According to r²SCAN, ScB4 in P4/mbm (remark: without LO-TO splitting) has a highest zone-center phonon frequency of 1371 cm-1.
According to r2SCAN+rVV10, tetragonal Ag3 Hg2 In3 Te8 in P4̄, tetragonal (remark: without LO-TO splitting) has a highest zone-center phonon frequency of 172 cm-1.
At the r²SCAN level, YAgOTe in P4/nmm (remark: without LO-TO splitting) shows a highest zone-center phonon frequency of 469 cm-1.
According to r²SCAN, HP-potassium triborate in C2/c, monoclinic (remark: without LO-TO splitting) has a highest zone-center phonon frequency of 1425 cm-1.
At the r2SCAN+rVV10 level, rhombohedral Al1 Bi1 Cd1 Te1 in R3m, rhombohedral (remark: without LO-TO splitting) shows a highest zone-center phonon frequency of 301 cm-1.
At the r²SCAN level, h-MgO in P63/mmc (remark: without LO-TO splitting) shows a highest zone-center phonon frequency of 553 cm-1. As measured, MgO (rocksalt, Fm-3m) has a highest zone-centre phonon of 396 cm⁻¹ (single crystal, 300 K, infrared spectroscopic ellipsometry).
According to r2SCAN+rVV10, rhombohedral O11 Ta2 W2 in R3̄m, rhombohedral (remark: has imaginary modes; without LO-TO splitting) has a highest zone-center phonon frequency of 1078 cm-1.
At the r²SCAN level, orthorhombic B5 F3 O7 Sr1 in Cmc2₁, orthorhombic (remark: without LO-TO splitting) shows a highest zone-center phonon frequency of 1459 cm-1.
According to r²SCAN, monoclinic Ba2 Mo1 O6 Sr1 in C2/m, monoclinic (remark: without LO-TO splitting) has a highest zone-center phonon frequency of 782 cm-1.
At the r2SCAN+rVV10 level, SrCaMgBi2 in Cmc21 (remark: without LO-TO splitting) shows a highest zone-center phonon frequency of 249 cm-1.
At the r²SCAN level, rhombohedral B4 Ca1 O12 Sc3 in R32, rhombohedral (remark: without LO-TO splitting) shows a highest zone-center phonon frequency of 1250 cm-1.
At the r²SCAN level, rhombohedral Ba3 Mo1 O6 in R3̄, rhombohedral (remark: without LO-TO splitting) shows a highest zone-center phonon frequency of 732 cm-1.
At the r2SCAN+rVV10 level, orthorhombic Cl7 Dy2 Rb1 in Pnma, orthorhombic (remark: without LO-TO splitting) shows a highest zone-center phonon frequency of 280 cm-1.
At the r2SCAN+rVV10 level, tetragonal Ba4 In2 Se5 Te2 in P4/mbm, tetragonal (remark: without LO-TO splitting) shows a highest zone-center phonon frequency of 241 cm-1.
According to r²SCAN, orthorhombic Lu2 O5 Ti1 in Pnma, orthorhombic (remark: without LO-TO splitting) has a highest zone-center phonon frequency of 755 cm-1.
According to r2SCAN+U, monoclinic Mn1 O3 Rb3 in P2₁/c, monoclinic (remark: without LO-TO splitting) has a highest zone-center phonon frequency of 626 cm-1.
At the r²SCAN level, monoclinic molybdenum trioxide in Pc, monoclinic (remark: without LO-TO splitting) shows a highest zone-center phonon frequency of 1024 cm-1. Experiment gives MoO3 (Pnma) a highest zone-centre phonon of 996 cm⁻¹ (298 K, b_u Mo-O stretch, infrared).
At the r²SCAN level, Zr4NbC5 in I4/mmm (remark: without LO-TO splitting) shows a highest zone-center phonon frequency of 643 cm-1.
According to r2SCAN+U, monoclinic Ba1 Fe1 Mo2 O8 in C2/m, monoclinic (remark: has imaginary modes; without LO-TO splitting) has a highest zone-center phonon frequency of 940 cm-1.
At the r2SCAN+rVV10 level, triclinic Br3 Gd2 N1 in P1̄, triclinic (remark: without LO-TO splitting) shows a highest zone-center phonon frequency of 645 cm-1.
According to r²SCAN, rhombohedral Al4 As4 Cd1 S1 in R3m, rhombohedral (remark: without LO-TO splitting) has a highest zone-center phonon frequency of 457 cm-1.
At the r²SCAN level, hexagonal Ba3 O26 Si4 Ta6 in P6̄2m, hexagonal (remark: without LO-TO splitting) shows a highest zone-center phonon frequency of 1197 cm-1.
According to r2SCAN+rVV10, zero-dimensional perovskite tetracesium lead hexabromide in R3̄c, rhombohedral (remark: without LO-TO splitting) has a highest zone-center phonon frequency of 126 cm-1. As measured, Cs4PbBr6 (R-3c) has a highest zone-centre phonon of 126 cm⁻¹ (film, Raman spectroscopy).
At the r2SCAN+rVV10 level, RbMgAuTe2 in Cmme (remark: has imaginary modes; without LO-TO splitting) shows a highest zone-center phonon frequency of 293 cm-1.